First-principles data

Crystal  Symmetry  Functional  Volume per atom [A^3/atom]  measured
Na5NbO5  C2/c  r2SCAN meta-GGA  13.9  volume 13.87 Å³/atom (diffraction)
LiLaTi2O6  Pmc21  r2SCAN meta-GGA  11.5  -
RbMoS2  C2/c  r²SCAN+rVV10  27.0  -
Rb2Mn4AuAs3  P4/mmm  r²SCAN+rVV10  24.5  -